Computed values

Q: What does r2SCAN give for Cd4S2SeTe (No. 82)?
A: The cell volume per atom is 28.5 Å³/atom.

Task: estimate the PBEsol+SOC result for ordered In0.5Al0.5Sb (No. 115) (+1% biaxial strain parallel to (001)).
Answer: cell volume per atom 32.1 Å³/atom

Task: estimate the PBEsol result for Ga4BAs4Sb (No. 160).
Answer: cell volume per atom 21.9 Å³/atom

Q: What does SevenNet-l3i5 (machine-learned potential) give for AlNiCoNb (No. 216) (at 4.5 gigapascals)?
A: The cell volume per atom is 13.0 Å³/atom.

Task: estimate the rVV10 result for SrRu2O6 (P-31m).
Answer: cell volume per atom 13.8 Å³/atom

Q: What does SOGGA give for Cd2OSe (No. 62)?
A: The cell volume per atom is 19.7 Å³/atom.

Task: estimate the GAM result for SnCu2Y2 (No. 10) (remark: doubtful: it relaxed to a cell whose proportions differ from the given one's by over 8%).
Answer: cell volume per atom 21.9 Å³/atom

Q: What does r2SCAN+D3(BJ) give for RbCsZnO2 (I4mm)?
A: The cell volume per atom is 24.5 Å³/atom.

Q: What does PBEsol give for InAuSc2 (No. 123) (at 1 gigapascals)?
A: The cell volume per atom is 20.1 Å³/atom.

Task: estimate the PET-OMat-S (machine-learned potential) result for ordered Hf0.5Zr0.5O2 (No. 119) (at 10 gigapascals).
Answer: cell volume per atom 13.6 Å³/atom

Q: What does HSE06 give for SrRu2Ga3 (P6/mmm)?
A: The cell volume per atom is 18.3 Å³/atom.

Q: What does PBE0-1/3 give for SSe2 (No. 92)?
A: The cell volume per atom is 26.1 Å³/atom.

Task: estimate the r2SCAN result for chalcopyrite silver gallium diselenide (uniaxial strain ∥ [110]: +1.6%).
Answer: cell volume per atom 25.0 Å³/atom
In the lab, unstrained AgGaSe2 (I-42d) shows a volume of 24.26 Å³/atom (diffraction).

Q: What does r2SCAN give for AlBNP (Pmc21) (+2% biaxial strain in the (001) plane)?
A: The cell volume per atom is 11.9 Å³/atom.

Task: estimate the SOGGA11 result for RuMo5Al2 (P-4m2).
Answer: cell volume per atom 14.9 Å³/atom

Q: What does r2SCAN+D4+SOC give for Lu4S4TeSe (C2/m)?
A: The cell volume per atom is 26.6 Å³/atom.